MnPdF4 [R-3]; r2SCAN+U; volume 12 Å³/atom
MgAl2S4 (magnesium thioaluminate) [Pc]; r2SCANh; volume 22 Å³/atom; vs observed: MgAl2S4 (Pnma): volume = 19.10 Å³/atom (diffraction)
Ga3SbAs2 [I222]; r2SCAN+rVV10; volume 24 Å³/atom
Mo3N4 [Pbcm]; r²SCAN; volume 11 Å³/atom
GaHf3N5 [Pm]; r²SCAN; volume 13 Å³/atom
InSn3Sb [R-3m]; r2SCAN+rVV10; volume 35 Å³/atom
Li2Nb3O3 [Cm]; r²SCAN; volume 11 Å³/atom
Nb2MnAl5 [P-4m2]; r²SCAN; volume 16 Å³/atom
1T-VS2 [P-3m1]; r2SCAN+rVV10; volume 18 Å³/atom
W3IrC2 [P-6m2]; r²SCAN; volume 12 Å³/atom
Mg3O2Se [P6_3/mcm]; r2SCAN+rVV10; volume 18 Å³/atom
Ni2Pd4Te [P4/mmm]; r²SCAN; volume 16 Å³/atom
Nb2O3 (niobium(III) oxide) [C2/c]; r²SCAN; volume 12 Å³/atom
LaB3O6 [Pca21], no spin; r²SCAN; volume 9 Å³/atom; vs observed: LaB3O6 (C2/c): volume = 10.60 Å³/atom (diffraction)
YBiCoS5 [P2_1]; r2SCAN+rVV10; volume 20 Å³/atom
Zn3In2O4 [P-3m1]; r²SCAN; volume 14 Å³/atom